Computed values

Sc4Ru3Ga (No. 166) by r2SCAN meta-GGA -> unit-cell edge length a 4.560 Å, c 22.35 Å
In3GaP2Sb2 (No. 1), silicon-on-gallium substitution (Si_Ga), 1 out of 4 by r2SCAN meta-GGA -> unit-cell edge length a 4.362 Å, unit cell dimension b 7.480 Å, c 7.456 Å, mean dopant-site bond length (CN = 4) 2.503 Å, relative change in volume per atom -0.165 %
double perovskite Ba2CoWO6 by GGA-PBEsol -> unit-cell edge length a 8.021 Å; vs experimental value: a = 8.103 Å (diffraction)
Co2Ag2Cu (No. 160) by r2SCAN meta-GGA -> unit-cell edge length a 2.672 Å, c 33.55 Å, volumetric mass density 9.538 g/cm3, mean distance to the closest neighbouring atom 2.611 Å, minimum interatomic distance 2.519 Å
γ-Ge3N4 (Fd-3m), Be substituting for Ge (6-fold site), 1 in 12 by r2SCAN meta-GGA -> unit-cell edge length a 8.207 Å, mean dopant-site bond length (CN = 6) 2.058 Å, relative change in volume per atom -0.341 %
wurtzite ZnS (P63mc), Sb substituting for Zn, 5.56% Sb by GGA-PBEsol -> unit-cell edge length a 3.799 Å, c 6.325 Å, mean dopant-site bond length (CN = 4) 2.689 Å, relative change in volume per atom 2.684 %
ordered Zr0.5Ti0.5Pd (No. 123) by r2SCAN meta-GGA -> unit-cell edge length a 3.111 Å, c 7.042 Å, volumetric mass density 8.576 g/cm3, mean distance to the closest neighbouring atom 2.741 Å, average nearest-neighbor distance around Ti (CN = 8) 2.658 Å
YNiCuZn (No. 160) by r2SCAN meta-GGA -> unit-cell edge length a 4.153 Å, c 13.55 Å